DFT results

Within GGA-PBEsol, HfTi5Ge4 (P4/m) is found to have a cell volume per atom of 16 Å^3/atom.

AgSbSn (R-3m) was studied in PET-OMat-S (machine-learned potential) (remark: doubtful: it relaxed to a cell whose proportions differ from the given one's by over 8%), where its cell volume per atom equals 27 Å^3/atom.

C17H13F3O5S (P-1, no. 2) (pressure: 1 GPa) was studied in HSE06+D3(BJ), where its cell volume per atom equals 10 Å^3/atom. Measurements on C17H13F3O5S (P-1) at ambient pressure find a volume of 10.85 Å³/atom (273 K, diffraction).

Within GGA-PBEsol, Cr3Ga2 (P4/mbm, no. 127) (remark: not the ground state) is found to have a cell volume per atom of 13 Å^3/atom.